DFT results

Crystal & Symmetry & System & Theory & Remark & Result & experimental value \\
\hline
rock-salt HfC & - & - & DFT (r2SCAN) & - & ΔHf -1.09 eV per atom & formation enthalpy -208 kJ/mol (NaCl-type) \\
sodium magnesium molybdenum oxide (Na2MgMoO4) & Pmn21 & - & r2SCAN+U & - & compression modulus 87 GPa & - \\
Sc2NiPt & Fm-3m & - & DFT (r2SCAN) & - & ΔHf -0.91 eV per atom & - \\
FeCoSi & F-43m & - & DFT (r2SCAN) & - & ΔHf -0.14 eV per atom & - \\
Cu5C2S & P1 & - & DFT (r2SCAN) & - & calculated VBM–CBM gap 0.00 eV & - \\
copper iron scandium oxide (Cu3FeSc4O9) & P-6m2 & - & r2SCAN+U & - & shear modulus 49 GPa; Young's modulus of elasticity 134 GPa & - \\
TiMn8Ir5 & Cmmm & (131) surface & DFT (r2SCAN) & - & work function 4.26 eV & - \\
L10 NiPt & P4/mmm & - & DFT (r2SCAN) & - & ΔHf -0.06 eV per atom & Pt0.5Ni0.5 (alloy, Fm-3m): formation enthalpy -9.264 kJ/mol (298 K, solid solution, from solid Pt and Ni) \\
titanium iron ruthenium boride (Ti2FeRu5B2) & P4/mbm & - & DFT (r2SCAN) & - & shear modulus 141 GPa; Young's modulus of elasticity 358 GPa & - \\
Al4SiC2 & P63/mmc & - & DFT (r2SCAN) & - & density 3.04 g/cm3; ΔE vs. competing phases 158 meV atom⁻¹; E_coh 4.90 eV per atom; DOS at EF 0.09 per eV per atom & - \\
Mn-Nb-Sn compound Mn2NbSn & Fm-3m & - & r2SCAN+rVV10 & - & net spin moment 1.36 μB per atom & - \\
copper tantalum oxide (Cu3Ta7O19) & P63/m & - & DFT (r2SCAN) & - & density 8.61 g/cm3; ΔE vs. competing phases 20 meV atom⁻¹; E_coh 6.86 eV per atom & - \\
cobalt aluminum boride (CoAlB) & Pmmm & - & DFT (r2SCAN) & the magnetic order is undecided & largest site-resolved magnetic moment 0.80 μB; saturation magnetic polarisation Js 0.00 T; unsigned degree of spin polarisation at EF 0.00 %; ferromagnetic stabilization energy relative to the lowest competing magnetic order -2 meV per magnetic atom & - \\
strontium copper oxide (Sr2CuO3) & Immm & - & hybrid DFT (HSE06) & - & calculated smallest direct gap 3.46 eV & band gap 1.5 eV (single-chain cuprate) \\
MnCo2As & I-4m2 & (001) surface & DFT (r2SCAN) & - & work function 4.36 eV & - \\
TiRu2O7 & P21212 & - & r2SCAN+rVV10 & - & ΔHf -1.76 eV per atom & - \\
Mn-Fe-Al compound MnFeAl2 & I-4m2 & - & DFT (r2SCAN) & - & density 5.14 g/cm3; ΔE vs. competing phases 31 meV atom⁻¹; E_coh 4.03 eV per atom; DOS at EF 0.53 per eV per atom & - \\
MnFe6 & P-6m2 & (20-21) surface & DFT (r2SCAN) & - & surface energy per unit area 2.03 J m-2 & - \\
iron beryllium aluminum silicide (Fe9Be9AlSi8) & I4mm & - & DFT (r2SCAN) & - & compression modulus 211 GPa & - \\
Bi2ZrO5 & Pbcn & - & a learned potential, on a structure that the potential relaxed and DFT didn't & - & volume after relaxation with a machine-learning interatomic potential instead of DFT 15.74 A^3/atom; formation energy from a machine-learning potential on its own relaxed structure without DFT relaxation -2.099 eV per atom; machine-learned force field energy above the hull of competing phases (MLFF-optimised geometry, not optimised by DFT) 68 meV atom⁻¹ & - \\
Lu-Ta-Os-Sn compound LuTaOs4Sn2 & P4/mmm & (113)-oriented surface & DFT (r2SCAN) & - & work function 4.16 eV & - \\
scandium beryllium phosphide (ScBeP) & P63/mmc & - & DFT (r2SCAN) & - & ΔHf -1.01 eV per atom & - \\
Cu20Zn3Be7O40 & I-4m2 & - & DFT (r2SCAN) & - & calculated VBM–CBM gap 0.32 eV & - \\
cadmium tin arsenide (CdSn2As2) & P4/mmm & - & r2SCAN+rVV10 & - & calculated VBM–CBM gap 0.00 eV & - \\
GeRuO4 & P-421m & - & DFT (r2SCAN) & - & calculated VBM–CBM gap 0.77 eV & - \\
niobium manganese boride (Nb2MnB4) & Immm & - & DFT (r2SCAN) & - & compression modulus 234 GPa & - \\
AcSbS3 & P21/c & - & r2SCAN+rVV10 & - & density 5.91 g/cm3; ΔE vs. competing phases -8 meV atom⁻¹; E_coh 4.62 eV per atom & - \\
MgReO3 & P-1 & - & hybrid DFT (HSE06) & - & calculated smallest direct gap 3.03 eV; density 8.14 g/cm3; ΔE vs. competing phases 37 meV atom⁻¹ & - \\
ruthenium oxide (Ru3O8) & P21/c & - & DFT (r2SCAN) & - & compression modulus 137 GPa & - \\
hafnium zirconium nitride (Hf4Zr3N) & P6322 & - & DFT-PBEsol & - & net spin moment 0.00 μB per atom & - \\
VAs2O4 & P42/mbc & - & DFT (r2SCAN) & - & density 4.41 g/cm3; ΔE vs. competing phases 135 meV atom⁻¹; E_coh 4.71 eV per atom & - \\
strontium aluminum sulfide (Sr2AlS3) & Cm & - & DFT (r2SCAN) & - & V/N 27.1 A^3/atom & - \\